Simulation summary

According to DFT (PBEsol), rhombohedral Na2ScInCl6 [R3, rhombohedral] (uniaxially strained by +0.75% along [1-100]) has a calculated minimum direct band gap of 2.566 eV.
As measured, unstrained Rh3Pb2S2 (R-3m) has a = 5.696 Å (293 K, X-ray diffraction). As measured, unstrained Rh3Pb2S2 (rhombohedral, R-3m) has a density of 10.01 g/cm³ (directly measured). At the DFT (r2SCAN) level, Rh3Pb2S2 [R-3m] (+0.8% biaxial strain in the (0001) plane) shows a unit-cell edge length a of 5.795 Å, a unit cell dimension c of 13.85 Å, a D_calc of 9.736 g cm⁻³, a mean nearest-neighbour distance of 2.475 Å, a shortest Rh–X distance (X in the first shell) of 2.316 Å and a first-shell Rh bond distance (max.) of 2.316 Å.
At the rVV10 level, monoclinic C26H20N2O4Te4 [C2/c, monoclinic] shows a D_calc of 2.304 g cm⁻³, a mean nearest-neighbour distance of 1.249 Å, a unit-cell edge length a of 7.500 Å, a b lattice parameter of 8.745 Å, a unit cell dimension c of 41.12 Å and a conventional-cell β of 91.92 °.
According to hybrid DFT (HSE06), rhombohedral Nb2V3Mo [R-3m, rhombohedral] ((0001) plane strained biaxially by -3%) has a calculated band gap Eg of 0.0 eV.